We ran GGA-PBEsol on Y$_3$Ag$_2$In intermetallic (P4/mmm, #123) and found that its ΔE$_f$ is -0.42 eV/atom.
When the lanthanum scandium indium nitride LaSc$_2$InN$_4$ (I4/mmm, #139) is calculated with evGW@r²SCAN, the theoretical minimum direct energy gap is 1.218 eV.
We ran r²SCAN on RbMgH2F (P4/mmm) (+2.25% uniaxial strain along [110]) and found that its volume per atom is 13.9 Å3/atom.
We ran rVV10 on PtSe2 (R-3m) (at 2 GPa) (remark: without LO-TO splitting) and found that its highest optical phonon frequency at Γ is 213 cm⁻¹.
We ran GGA-PBEsol on GeSiSn$_3$ (R3m, #160) ([1-100], [0001] shear strain component = +3.6%) (remark: without LO-TO splitting) and found that its highest optical phonon frequency at Γ is 353 cm⁻¹.
When stannite Cu$_2$GeHgTe$_4$ is calculated with r²SCAN, the ρ is 6.591 g/cm3, the mean NN distance is 2.613 Å, the a is 6.187 Å, the lattice parameter c is 11.99 Å and the mean Hg-site bond distance (CN = 4) is 2.845 Å. Experimentally, it has a density of 6.783 g/cm³ (stannite, 300 K, X-ray) and a = 6.114, c = 11.928 Å (stannite, 300 K).
We ran r²SCAN+D4 on CuO$_3$Se (P-1, #2) (at a pressure of 4 GPa) (remark: not the ground state) and found that its volume per atom is 12.3 Å3/atom. In the lab, CuO3Se (P21/c) at ambient pressure shows a volume of 13.36 Å³/atom (diffraction).
We ran B3LYP on As$_2$BaO$_8$Zr (P-3, #147) and found that its theoretical energy gap is 6.18 eV.
We ran LDA on hexagonal GaTe (P6$_3$/mmc, #194) (remark: without LO-TO splitting) and found that its highest optical phonon frequency at Γ is 291 cm⁻¹. Measurements on GaTe (P63/mmc) find a highest zone-centre phonon of 287 cm⁻¹ (by Raman spectroscopy, on a film).
When KLi2F3 (I4/mmm) is calculated with r²SCAN, the static k value is 7.8.
When As$_2$BaGeO$_8$ (C2/m, #12) ((001) plane strained biaxially by +0.5%) is calculated with HSE, the volume per atom is 14.3 Å3/atom.
When Hf$_2$Pt$_3$ intermetallic (I4/mmm, #139) is calculated with r²SCAN (remark: without LO-TO splitting), the highest optical phonon frequency at Γ is 172 cm⁻¹.